Computed values

PbCdS2 (P4/mmm), on the lattice of SnCdS2 by PBEsol => density of states within about 0.2 eV of the Fermi energy 0.141 states/eV per atom, Hill shear modulus 33.84 GPa, E<sub>VRH</sub> 89.59 GPa, elastic stiffness coefficient c<sub>11</sub> 127.8 GPa, elastic stiffness coefficient c<sub>12</sub> 90.35 GPa, elastic stiffness coefficient c<sub>13</sub> 36.16 GPa
TiSeTe, two-dimensional structure, uniaxially strained by +2% along a shortest lattice vector by rSCAN => density of states within about 0.2 eV of the Fermi energy 0.341 states/eV per atom
Bi<sub>3</sub>As<sub>5</sub> (R3m) by TPSS (remark: doubtful) => density of states within about 0.2 eV of the Fermi energy 0.072 states/eV per atom
BaAl<sub>2</sub>SnO<sub>6</sub> (P4/mmm), P = 1.5 GPa by PBEsol (remark: doubtful) => density of states within about 0.2 eV of the Fermi energy 0.173 states/eV per atom
rocksalt hafnium nitride, P = 6 GPa by PBE => density of states within about 0.2 eV of the Fermi energy 0.303 states/eV per atom, ⟨v<sub>F</sub>⟩ 10.93 10⁵ m/s, free-carrier plasma energy averaged over all directions 9.300 eV, direction-averaged ρλ 6.516 10⁻¹⁶ Ω m²; vs lab value: HfN (Fm-3m): plasma energy = 8.01 eV (film, 295 K, Drude-Lorentz fit to published optical spectra)
WMoIr2Co4 (Amm2) by r2SCAN => density of states within about 0.2 eV of the Fermi energy 0.477 states/eV per atom, electron spin polarization in an energy window around E<sub>F</sub> 6.82 %, largest atomic spin magnetic moment 1.206 Bohr magnetons
CoPt<sub>3</sub>GeSi<sub>3</sub> (Pm), ε<sub>biax</sub> = +2% in the (010) plane by r2SCAN+rVV10 => density of states within about 0.2 eV of the Fermi energy 0.274 states/eV per atom, strain energy E<sub>s</sub> 9.380 meV/atom, mean in-plane stress σ<sub>∥</sub> (positive = tensile) 5.141 GPa
HfZrV2Si4 (Pmm2) by LAK => density of states within about 0.2 eV of the Fermi energy 0.406 states/eV per atom
Pt<sub>3</sub>PdGeSi<sub>3</sub> (Pm), ε<sub>biax</sub> = -1.5% in the (100) plane by PBE => density of states within about 0.2 eV of the Fermi energy 0.247 states/eV per atom, strain energy E<sub>s</sub> 5.400 meV/atom, mean in-plane stress σ<sub>∥</sub> (positive = tensile) -3.672 GPa
Ni<sub>2</sub>SSe (P-6m2), P = 1.5 GPa by PBE+SOC => density of states within about 0.2 eV of the Fermi energy 0.616 states/eV per atom, ⟨v<sub>F</sub>⟩ 3.782 10⁵ m/s
Mn<sub>2</sub>FeCo (Pmm2), -1% uniaxial strain parallel to [001] by PBE (remark: doubtful) => density of states within about 0.2 eV of the Fermi energy 1.164 states/eV per atom, ⟨v<sub>F</sub>⟩ 2.702 10⁵ m/s, strain energy E<sub>s</sub> 1.339 meV/atom, uniaxial stress (tension positive) -4.325 GPa
Co<sub>2</sub>PtPd<sub>2</sub>Si<sub>5</sub> (P4mm) by PBEsol => density of states within about 0.2 eV of the Fermi energy 0.502 states/eV per atom
TaWCN (Pmm2) by PBE => density of states within about 0.2 eV of the Fermi energy 0.082 states/eV per atom
NaFe2O3 (P-3m1), +1.5% uniaxial strain along [1-100] by PBE (remark: not the ground state; doubtful) => density of states within about 0.2 eV of the Fermi energy 0.350 states/eV per atom, electron spin polarization in an energy window around E<sub>F</sub> -97.15 %
CuNi3Zn4 (I4/mmm), +1.6% biaxial strain in the (001) plane, other dimensions held by r2SCAN => density of states within about 0.2 eV of the Fermi energy 0.391 states/eV per atom, strain energy E<sub>s</sub> 6.309 meV/atom, mean in-plane stress σ<sub>∥</sub> (positive = tensile) 4.923 GPa
HfZrSiGe (Pm), on the lattice of HfTiSiGe by r2SCAN => density of states within about 0.2 eV of the Fermi energy 0.227 states/eV per atom
GeSi4C4Sn (R3m), +1.6% biaxial strain in the (0001) plane by GFN1-xTB (tight binding) => density of states within about 0.2 eV of the Fermi energy 0.083 states/eV per atom
C40 vanadium disilicide by rSCAN => density of states within about 0.2 eV of the Fermi energy 0.541 states/eV per atom
Ni<sub>6</sub>SbTe<sub>2</sub> (I4mm), shear strain of +3.38% between the [001] and [100] directions by r2SCAN => density of states within about 0.2 eV of the Fermi energy 0.659 states/eV per atom
AgPd<sub>3</sub>Zn<sub>4</sub> (R-3m), P = 4 GPa by PBE => density of states within about 0.2 eV of the Fermi energy 0.365 states/eV per atom
Sn2Ge5Si (P3m1), +3.6% shear strain between [0001] and [11-20] by PBEsol => density of states within about 0.2 eV of the Fermi energy 0.122 states/eV per atom, strain energy E<sub>s</sub> 3.066 meV/atom, σ<sub>shear</sub> 1.089 GPa
MgPbO<sub>3</sub> (Pm-3m) by LDA (remark: doubtful) => density of states within about 0.2 eV of the Fermi energy 0.089 states/eV per atom
cubic perovskite SrNbO<sub>3</sub> (Pm-3m), +2.4% uniaxial strain parallel to [111] by PBE (remark: doubtful) => density of states within about 0.2 eV of the Fermi energy 0.241 states/eV per atom
WNbO4 (Cmmm), at 10 GPa by TPSS => density of states within about 0.2 eV of the Fermi energy 0.464 states/eV per atom
La<sub>2</sub>TiFeO<sub>6</sub> (P4/mmm) by revPBE => density of states within about 0.2 eV of the Fermi energy 0.380 states/eV per atom, electron spin polarization in an energy window around E<sub>F</sub> -59.13 %, largest atomic spin magnetic moment 1.771 Bohr magnetons
CuAl (Pm-3m) by PBE => density of states within about 0.2 eV of the Fermi energy 0.349 states/eV per atom, ⟨v<sub>F</sub>⟩ 8.436 10⁵ m/s, free-carrier plasma energy averaged over all directions 7.692 eV, direction-averaged ρλ 8.464 10⁻¹⁶ Ω m²
Hf2SSeTe2 (P3m1, No. 156) by LDA (remark: doubtful) => density of states within about 0.2 eV of the Fermi energy 0.392 states/eV per atom
hcp iron (P6<sub>3</sub>/mmc), shear strain of +2.25% between the [1-100] and [11-20] directions by LDA => density of states within about 0.2 eV of the Fermi energy 1.134 states/eV per atom, ⟨v<sub>F</sub>⟩ 3.955 10⁵ m/s, strain energy E<sub>s</sub> 3.271 meV/atom, σ<sub>shear</sub> 4.867 GPa
VSn<sub>2</sub>S<sub>3</sub>Se<sub>3</sub> (P3m1), -3% equibiaxial strain in (0001), other strain components zero by PBE+D3(BJ) => density of states within about 0.2 eV of the Fermi energy 0.203 states/eV per atom, electron spin polarization in an energy window around E<sub>F</sub> 48.00 %, largest atomic spin magnetic moment 1.114 Bohr magnetons, strain energy E<sub>s</sub> 20.40 meV/atom, mean in-plane stress σ<sub>∥</sub> (positive = tensile) -5.187 GPa
Ta<sub>2</sub>RuNiSi<sub>2</sub> (R-3m) by PBE (remark: doubtful) => density of states within about 0.2 eV of the Fermi energy 0.234 states/eV per atom
Al2B2N3P (P3m1) by LDA => density of states within about 0.2 eV of the Fermi energy 0.220 states/eV per atom
gold (Au) (I4/mmm) by PBEsol => density of states within about 0.2 eV of the Fermi energy 0.284 states/eV per atom, ⟨v<sub>F</sub>⟩ 13.74 10⁵ m/s, structural energy difference ΔE relative to the fcc phase 13.87 meV/atom